Task: estimate the an estimate of Ce³⁺'s light (r2SCAN+U ΔSCF and a learned potential's force constants) result for tetragonal Lu2OF4 (space group P4_2/m) (remark: in a strongly distorted host).
Answer: estimated Stokes shift of the Ce³⁺ emission 0.23 eV and estimated FWHM of each of the two Ce³⁺ emission bands at 300 K 193 meV

In the lab, ZrPd3 (P63/mmc) shows a volume of 15.74 Å³/atom (diffraction).
Task: estimate the DFT (PBEsol) result for ZrPd3 (space group Pm-3m).
Answer: volume 15.6 Å³ per atom

Task: estimate the r2SCAN+rVV10 result for monoclinic Cs2Mg2S3 (space group C2/m).
Answer: crystallographic density D_x 3.11 g cm⁻³, E_compound − E_competing phases 65 meV atom⁻¹ and cohesive energy E_c 3.60 eV per atom

Task: estimate the r2SCAN+rVV10 result for tetragonal HgAl2Te4 (space group I-4).
Answer: modulus of rigidity (G) 18 GPa and elastic modulus (E) 47 GPa

Q: What does r2SCAN+rVV10 give for SrAg2Au4 (space group I4/mmm)?
A: The ΔE_f is -0.37 eV per atom.

Q: What does DFT (r2SCAN) give for cubic W2Be3Si(331) (space group P4_332)?
A: The surface energy is 2.69 J/m^2.

Task: estimate the DFT (r2SCAN) result for tetragonal Pt27Cu5(100) (space group P4/mmm).
Answer: surface energy 2.04 J/m^2

Task: estimate the DFT (r2SCAN) result for monoclinic MgScHfN3 (space group C2/m).
Answer: net magnetic moment μ 0.00 Bohr magnetons per atom